PBEsol gives hexagonal SrCuAg (P-6m2, hexagonal) a resistivity times mean free path, ρλ (in the basal plane) of 13.24 10⁻¹⁶ Ω m², a resistivity times mean free path, ρλ (along c) of 22.09 10⁻¹⁶ Ω m², a Poisson's ratio (Hill average) of 0.315, a longitudinal speed of sound in a polycrystal of 3.522 km/s, a transverse speed of sound in a polycrystal of 1.832 km/s and an elastic Debye temperature of 213.1 K.
HSE06 predicts that cubic RuRh7 (Fm-3m, cubic) (lattice parameters set to RuPt7 values) (remark: doubtful) has a density of states within about 0.2 eV of the Fermi level of 0.968 states/eV per atom.
PET-OMat-S (machine-learned potential) gives cubic Sc2AlTl (Fm-3m, cubic) a formation energy of -0.3 eV/atom.
SevenNet-l3i5 (machine-learned potential) gives Ti3HfCN3 (P4/mmm) a shear modulus (Hill average) of 152.4 GPa, a Young's modulus (Hill average) of 384.2 GPa, an elastic constant C11 of 528.8 GPa, an elastic constant C12 of 145.3 GPa, an elastic constant C13 of 144.0 GPa and an elastic constant C33 of 482.6 GPa.
PET-OMat-S (machine-learned potential) gives B4P2AsSb (R3m) a volume of 14 Å³/atom.
PBEsol+DMFT gives MnP-type vanadium monosulfide (+0.5% biaxial strain parallel to (001)) a largest lasting moment of a d shell in the paramagnet of 0.409 μB, a largest instantaneous moment of a d shell of 1.886 μB and a mass enhancement of the quasiparticles of 1.495.
Experimentally, unstrained Li2MnSnSe4 (orthorhombic) has a density of 4.126 g/cm³ (X-ray density). HSE06 gives tetragonal Li2MnSnSe4 (I-4, tetragonal) (+3% biaxial strain parallel to (001)) a lattice constant a of 6.149 Å, a lattice constant c of 11.11 Å, a density of 3.981 g/cm³, a mean distance to the nearest neighbour of 2.561 Å, a shortest distance from Mn to its first shell of neighbours of 2.564 Å and a longest distance from Mn to its first shell of neighbours of 2.564 Å.
r²SCAN+D3(BJ) gives K2CdGeS4 (C2) an electron effective mass of 0.37 m_e.
HSE06 predicts that In6Bi2SbTe2Se (Cm) has a density of states within about 0.4 eV of the Fermi level of 0.319 states/eV per atom.
HISS predicts that Mo2Pb3Sb (Fmm2) has a volume of 21 Å³/atom.
v2-sregTM predicts that tetragonal Y3Sc2Ga2N7 (I4/mmm, tetragonal) has a hole mass (harmonic mean over directions) of 0.345 m_e.
PBEsol gives orthorhombic La6Cu3Ni (Amm2, orthorhombic) a density of states within about 0.2 eV of the Fermi level of 1.091 states/eV per atom.
MS-B86bl predicts that orthorhombic Ta3Ir2NiZnAl2 (Amm2, orthorhombic) (remark: doubtful: the cell isn't fully relaxed) has a volume of 15 Å³/atom.
PBEsol gives tetragonal SrNi2As2 (I4/mmm, tetragonal) ((100) biaxial strain, ε_∥ = +3%, ε_⊥ = 0) (remark: without LO-TO splitting) a highest zone-center phonon of 234 cm-1.
N12-SX predicts that cubic NaRa2O6Br (Fm-3m, cubic) (-1.5% biaxial strain parallel to (001)) has a lowest optical phonon at the zone centre (negative if imaginary) of 90.31 cm⁻¹.
Measurements on unstrained BAs (zinc blende, F-43m) find a smallest direct gap of 4.12 eV (300 K, spectroscopic ellipsometry). HSE06 gives c-boron arsenide (ε = +3% along [001], all other strain components zero) a calculated smallest direct gap of 3.916 eV, an energy relative to the unstrained cell of 11.02 meV/atom and a uniaxial stress, positive in tension of 8.562 GPa.